DFT results

Formula & Symmetry & Method & Remark & Formation energy [eV per atom] & expt. \\
\hline
Na5Cl4I & P4/mmm & GGA-PBE & - & -1.6 & - \\
Ni3PdSi8 & #65 & MACE-MPA-0 (machine-learned potential) & - & -0.3 & - \\
PdSn2 & #139 & optB88-vdW & - & -0.2 & PdSn2 (I41/acd): formation enthalpy = -150 kJ/mol (at 300 K, by direct drop calorimetry) \\
HfGeO4 & #166 & r²SCAN & - & -2.4 & - \\
ordered GaP0.625As0.375 & #6 & LDA & - & -0.4 & - \\
ordered Ba0.5Sr0.5TiO3 & #99 & r²SCAN & doubtful: it includes the strain energy of another functional's geometry & -3.4 & - \\
Pb3C2Ge & #156 & rev-vdW-DF2 & - & 1.2 & - \\
ordered ZnSe0.4Te0.6 & #160 & GGA-PBE & - & -0.6 & - \\
ordered BaZr0.5Hf0.5O3 & #123 & GGA-PBEsol & - & -3.4 & - \\
Ga6P5As & #21 & LDA & - & -0.4 & - \\
InCuF4 & #166 & revTPSS & doubtful: it includes the strain energy of another functional's geometry & -1.8 & - \\
SnCdS2 & #99 & MACE-MPA-0 (machine-learned potential) & doubtful: it includes the strain energy of another functional's geometry & -0.3 & - \\
ordered WSe0.75Te1.25 & #156 & rev-vdW-DF2 & - & -0.2 & - \\
SnGe2N4 & #74 & LDA & doubtful: it includes the strain energy of another functional's geometry & -0.2 & - \\
Hf2SrPbO6 & #123 & GGA-PBEsol & - & -3.1 & - \\
GaB5N4P2 & P3m1 & PET-MAD-S 1.6 (machine-learned potential) & doubtful: it includes the strain energy of another functional's geometry & -0.1 & - \\
AlScCO & #166 & LDA & - & -1.9 & - \\
Fe23B3C3 & #160 & GGA-PBE & - & -0.1 & - \\
NiTiSi2 & #123 & LAK & - & -0.4 & - \\
ordered MgS0.8Se0.2 & #139 & revTPSS & doubtful: it includes the strain energy of another functional's geometry & -1.5 & - \\
Heusler SnNi2Mn & - & GGA-PBE & - & -0.2 & formation enthalpy = -119 kJ/mol (give or take 0.03, by high-temperature direct reaction calorimetry) \\
BiAu2InSb2 & #160 & PET-OMat-S (machine-learned potential) & - & -0.1 & - \\
ordered TiSe0.5S0.5 & #187 & r2SCAN+D3(BJ)-ATM & - & -1.5 & - \\
TiHfSnPbO6 & #216 & GGA-PBEsol & - & -2.5 & - \\